Formula & Symmetry & Functional & Remark & Result & observed \\
\hline
KGdS4 & P4/nbm & r²SCAN & - & largest atomic moment 6.99 μB; magnetisation 0.00 T; lead of parallel spins over the best other order -4 meV per magnetic atom & - \\
TiAuAl & P63/mmc & r²SCAN & - & largest atomic moment 0.81 μB; magnetisation 0.00 T; size of the spin polarisation at Fermi level 0.0 %; lead of parallel spins over the best other order -13 meV per magnetic atom & - \\
Th4Ge3 & R-3m & r²SCAN & the magnetic order is undecided & largest atomic moment 0.24 μB; magnetisation 0.00 T; size of the spin polarisation at Fermi level 0.0 %; lead of parallel spins over the best other order -1 meV per magnetic atom & - \\
TbZn & Pm-3m & r²SCAN & 4f moments left out & largest atomic moment 0.08 μB; magnetisation 0.05 T; size of the spin polarisation at Fermi level 11 % & saturation moment per atom 4.18 μB (CsCl type) \\
cubic perovskite BaMoO3 & Pm-3m & r²SCAN+rVV10 & - & largest atomic moment 0.81 μB; magnetisation 0.00 T; size of the spin polarisation at Fermi level 0.0 % & - \\
Fe2Se3 & Cc & r²SCAN & - & largest atomic moment 3.39 μB; magnetisation 0.00 T; lead of parallel spins over the best other order -511 meV per magnetic atom & - \\
Fe4GaB4 & Immm & r²SCAN & - & largest atomic moment 2.04 μB; magnetisation 1.04 T; size of the spin polarisation at Fermi level 46 %; lead of parallel spins over the best other order 24 meV per magnetic atom & - \\
NiAs-type FeN & P63/mmc & r²SCAN & - & largest atomic moment 2.89 μB; magnetisation 0.00 T; size of the spin polarisation at Fermi level 0.0 %; lead of parallel spins over the best other order -18 meV per magnetic atom & - \\
GdRhSnH2 & P63/mmc & r²SCAN & - & largest atomic moment 7.02 μB; magnetisation 1.20 T; size of the spin polarisation at Fermi level 15 %; lead of parallel spins over the best other order 14 meV per magnetic atom & - \\
Sc3Ti2Si3 & P63/mcm & r²SCAN & the magnetic order is undecided & largest atomic moment 0.66 μB; magnetisation 0.17 T; size of the spin polarisation at Fermi level 14 %; lead of parallel spins over the best other order 0.4 meV per magnetic atom & - \\
Heusler Fe2MnSi & - & r²SCAN & - & largest atomic moment 2.76 μB; magnetisation 0.00 T; size of the spin polarisation at Fermi level 0.0 %; lead of parallel spins over the best other order -50 meV per magnetic atom & saturation moment per atom 0.4625 μB (2 K, spontaneous magnetization) \\
LiCo3O4 & C2/m & r²SCAN+U & - & largest atomic moment 2.90 μB; magnetisation 0.00 T; lead of parallel spins over the best other order -14 meV per magnetic atom & - \\
BaTl & Pm-3m & r²SCAN & - & largest atomic moment 0.46 μB; magnetisation 0.00 T; lead of parallel spins over the best other order -37 meV per magnetic atom & - \\
ScNbGe & P4/nmm & r²SCAN & - & largest atomic moment 0.27 μB; magnetisation 0.13 T; size of the spin polarisation at Fermi level 27 %; lead of parallel spins over the best other order 5 meV per magnetic atom & - \\
YRu3Si2 & P6/mmm & r²SCAN & the magnetic order is undecided & largest atomic moment 0.32 μB; magnetisation 0.11 T; size of the spin polarisation at Fermi level 23 %; lead of parallel spins over the best other order 1 meV per magnetic atom & - \\
CrSI & F-43m & r²SCAN+rVV10 & - & largest atomic moment 2.83 μB; magnetisation 0.46 T & - \\
LaReH9 & P-6m2 & GGA-PBEsol & the magnetic order is undecided & largest atomic moment 0.09 μB; magnetisation 0.07 T; size of the spin polarisation at Fermi level 7 % & - \\
Li4FeSb2 & P4222 & r²SCAN & - & largest atomic moment 3.11 μB; magnetisation 0.00 T; lead of parallel spins over the best other order -138 meV per magnetic atom & - \\
Ti2Ga & P63/mmc & r²SCAN+rVV10 & the magnetic order is undecided & largest atomic moment 0.32 μB; magnetisation 0.15 T; size of the spin polarisation at Fermi level 18 %; lead of parallel spins over the best other order 0.0 meV per magnetic atom & - \\
beta-MnS & - & r²SCAN+rVV10 & - & largest atomic moment 4.09 μB; magnetisation 0.00 T; lead of parallel spins over the best other order -210 meV per magnetic atom & ordered moment 5 μB (β, zinc blende, for Mn) \\
KTcO3 & Pm-3m & r²SCAN & - & largest atomic moment 0.57 μB; magnetisation 0.00 T; size of the spin polarisation at Fermi level 0.0 %; lead of parallel spins over the best other order -27 meV per magnetic atom & - \\
Ag2FeGaS4 & I-4 & r²SCAN+rVV10 & - & largest atomic moment 3.56 μB; magnetisation 0.00 T; lead of parallel spins over the best other order -58 meV per magnetic atom & - \\
RbMn2AuAs2 & I4/mmm & r²SCAN+rVV10 & - & largest atomic moment 4.04 μB; magnetisation 0.00 T; lead of parallel spins over the best other order -393 meV per magnetic atom & - \\
PaNiGa2 & Cmcm & r²SCAN & - & largest atomic moment 0.41 μB; magnetisation 0.13 T; size of the spin polarisation at Fermi level 57 %; lead of parallel spins over the best other order 4 meV per magnetic atom & - \\